* ordered AlAs0.8Sb0.2 (I-4m2, #119), biaxial ε∥ = -1%, (001) plane: DFT-PBEsol computed minimum direct band gap 1.101 eV
* Ta2O5 (Cmmm, #65), [010] axis strained uniaxially by -1%: DFT-PBEsol computed minimum direct band gap 2.853 eV; vs measured: unstrained Ta2O5 (Amm2): band gap = 4.0 eV (powder, diffuse reflectance)
* CdSnO3 (C2/m, #12), -3% biaxial strain in (001), no Poisson relaxation: HSE06@PBE computed minimum direct band gap 2.300 eV; vs measured: unstrained CdSnO3 (Pnma): optical gap = 3.0 eV (at an unstated temperature)
* ordered Si0.5Ge0.25Sn0.25 (P-4m2, #115), [001] axis strained uniaxially by -3%: DFT-r2SCAN computed minimum direct band gap 0.277 eV
* ordered Cs0.5Rb0.5SnBr3 (P4/mmm, #123), biaxial ε∥ = +2%, (100) plane: HSE06@PBE computed minimum direct band gap 1.082 eV
* 4H-SnS2 (P63mc): r2SCANh computed minimum direct band gap 2.289 eV; vs measured: SnS2 (P-3m1): smallest direct gap = 2.88 eV (optical measurement)
* SnSi5Ge6 (C2), +3% uniaxial strain along [010], other dimensions held: HSE06@PBE computed minimum direct band gap 0.964 eV
* ordered Ga0.5Al0.5Sb (Cm, #8), [100] axis strained uniaxially by +1.2%: HSE06@PBE computed minimum direct band gap 1.267 eV